Computed values

Task: estimate the r2SCAN+D4 result for SbBr$_{3}$ in No. 12 (-0.8% uniaxial strain along [100]).
Answer: strain energy E$_{s}$ 0.188 meV/atom and uniaxial tensile stress (negative in compression) -0.173 GPa

Q: What does PBEsol give for ZrHf$_{2}$Si$_{3}$N$_{8}$ in No. 1?
A: The unit-cell parameter a is 5.730 Å, the lattice constant b is 5.735 Å, the unit-cell edge length c is 5.752 Å, the theoretical density is 6.611 g/cc and the mean nearest-neighbour distance is 1.804 Å.

Measurements on CsCl (Pm-3m) at ambient pressure find a band gap of 8.3 eV.
Q: What does HSE06@PBE give for rock-salt CsCl in Fm-3m (at 4 GPa)?
A: The theoretical lowest direct bandgap is 6.330 eV.

Task: estimate the PW91 result for CuPt in No. 187.
Answer: heat of formation -0.1 eV/atom

Q: What does SevenNet-l3i5 (machine-learned potential) give for SnSi3C4 in Amm2 (+0.8% uniaxial strain along [100]) (remark: without LO-TO splitting)?
A: The highest optical phonon frequency at Γ is 804 cm-1.

Task: estimate the RPBE result for Co$_{6}$TaTi in No. 123.
Answer: DOS within ~0.2 eV of E$_{F}$ 1.179 states/eV per atom

Q: What does LDA give for Bi3Te2Se in P3m1?
A: The atomic volume is 31 Å³/atom.

Q: What does PBE give for GeSnO$_{3}$ in No. 38?
A: The conduction-band effective mass is 0.36 m_0.

When Cu2CsCl3 (Cmcm) is measured, the optical gap is 4.33 eV (film, 90 K, optical absorption).
Task: estimate the r2SCAN result for Cu$_{2}$CsCl$_{3}$ in No. 63.
Answer: theoretical electronic band gap 2.3 eV

Measurements on unstrained SnCsCl2Br (alloy, Pm-3m) find a band gap of 2.42 eV (diffuse reflectance).
Q: What does HSE06@PBE give for SnCsCl$_{2}$Br perovskite in No. 123 (+3% biaxial strain in the (001) plane, other dimensions held)?
A: The theoretical lowest direct bandgap is 1.516 eV.

Q: What does PBE0 give for macedonite (TiPbO$_{3}$) (at 7.5 GPa)?
A: The theoretical electronic band gap is 3.4 eV.

Q: What does MACE-MPA-0 (machine-learned potential) give for InAuCa$_{2}$O$_{4}$ in No. 123 (remark: without LO-TO splitting)?
A: The highest optical phonon frequency at Γ is 529 cm-1.

Q: What does PBEsol give for Fe2Co3Ni3 in Pmmm (+3% biaxial strain in the (001) plane)?
A: The unit-cell parameter a is 3.579 Å, the lattice constant b is 3.615 Å, the unit-cell edge length c is 6.649 Å, the theoretical density is 8.966 g/cc, the mean nearest-neighbour distance is 2.438 Å and the distance from iron to the closest atom in its first coordination shell is 2.434 Å.

Q: What does PBE give for InScF6 in P-3m1 (remark: doubtful)?
A: The hole conductivity effective mass (directional harmonic mean) is 3.711 m_0.

Q: What does GW (G₀W₀@PBE) give for SiGe in I-4m2?
A: The theoretical lowest direct bandgap is 1.032 eV.

Task: estimate the CHGNet 0.3.0 (machine-learned potential) result for BeZrSi in No. 194 (-0.75% biaxial strain in the (10-10) plane).
Answer: atomic volume 15 Å³/atom